Computed values

1. BeZn₇S₅Se₃ in P3m1: r2SCAN+rVV10 heat of formation -0.96 eV/atom
2. AlFBrI in R3m: SevenNet-l3i5+D3(BJ) (machine-learned potential) heat of formation -1.34 eV/atom
3. Zr8AgAuIn2 in C2/m: DFT (LDA) (remark: doubtful: it includes the strain energy of another functional's geometry) heat of formation -0.25 eV/atom
4. D019 YAl₃ in P6₃/mmc: rSCAN (remark: doubtful: it includes the strain energy of another functional's geometry) heat of formation -0.50 eV/atom; vs measured: formation enthalpy -186 kJ/mol (give or take 0.019, at 298 K, by high-temperature Calvet calorimetry)